| compound | symmetry | method | result | observed |
|---|---|---|---|---|
| perovskite KMgF3 | Pm-3m | r²SCAN+rVV10 | calculated smallest direct gap 8.65 eV | - |
| L12 ZrRh3 | Pm-3m | SCAN | elastic stiffness constant C33 362 GPa; elastic stiffness constant C44 159 GPa; elastic stiffness constant C66 159 GPa | - |
| Ba5Nb4O15 | P-3m1 | DFT-r2SCAN | calculated smallest direct gap 3.21 eV | smallest direct gap 3.9 eV (powder, diffuse reflectance) |
| Lu₅Ge₃ | No. 193 | DFT-r2SCAN | E_form -0.87 eV atom⁻¹ | formation enthalpy -745 kJ/mol, or -0.965 eV per atom (give or take 0.023, at 298 K) |